Calculated properties

- Cs₂TeI₆ in Fm-3m, (111) face, 6.7 Å thick: GGA-PBEsol surface energy per unit area 0.1 J/m²
- CaAg intermetallic, (001)-oriented film, approx. thickness 14 Å, Zn instead of the outermost Ag: PBEsol+D3(BJ) work function φ 3.1 eV
- Pb₃S₂Se in Immm, (001) face, 12.7 Å thick: HSE electron affinity (EA) 3.3 eV
- MoWP₂O₁₀ in P4mm: GGA-PBE (remark: doubtful: it includes the strain energy of another functional's geometry) E_form -2.0 eV atom⁻¹
- Bi3Sb3Se2STe6, sheet: LDA (remark: doubtful: the cell and its end members may not have kept one structure) mixing energy relative to isostructural BiSbSeTe₂ and BiSbSTe₂ sheets -0.065 meV atom⁻¹
- GeSi₂ in C2/m, (100) face, 11.8 Å thick hydrogen-passivated film: GGA-PBE γ (relative to bulk and molecular H₂) 0.243 J/m²
- vanadium nitride VN in P6₃mc, (11-20) face, 7.4 Å thick: GGA-PBEsol mean density of states in a window of roughly ±0.2 eV centred on EF 0.694 states/eV per atom
- lanthanum yttrium niobium oxide LaYNb₂O₈ in C2, neutral v_{O} (site 3 of 4), supercell of 24 atoms: GGA-PBE computed widest band gap in the vicinity of the Fermi level 2.656 eV, computed occupied-unoccupied gap 0.815 eV
- LiO₄I in I4₁/a, freestanding sheet, 3-layer stack: PBE+D3(BJ) cleaving energy 0.4 J/m²
- gallium aluminum nitride GaAl₂N₃ in Cmc2₁: HSE06@PBE computed band gap 4.6 eV; vs experiment: GaAl2N3 (alloy, P63mc): band gap 4.87 eV (film, optical transmittance and reflectance)
- LiHg₃ intermetallic in P6₃/mmc, (0001) face, 4.8 Å thick: LDA (VWN) (remark: doubtful) mean density of states in a window of roughly ±0.2 eV centred on EF 0.525 states/eV per atom
- indium scandium aluminum oxide InSc₂AlO₆ in R3: r²SCAN (remark: doubtful: it includes the strain energy of another functional's geometry) E_form -3.2 eV atom⁻¹
- Cr₂O₂BrCl, freestanding sheet: GGA-PBEsol ionization potential (IP) 5.3 eV
- Cd₂SbPS₆, neutral Sb_{Cd} in a sheet, supercell of 30 atoms: HSE (remark: doubtful) M_tot per cell 1 μ_B
- rock salt EuO, neutral v_{Eu}, supercell of 32 atoms: r²SCAN (remark: doubtful) mean density of states in a window of roughly ±0.4 eV centred on EF 0.698 states/eV per atom, DOS spin polarization near EF 93.77 %
- cubic Mg₃P₂, Ge_{P} (site 1 of 2), 1/16 substitution: LDA M_tot per cell 0.998 μ_B, largest atomic spin magnetic moment 0.207 μ_B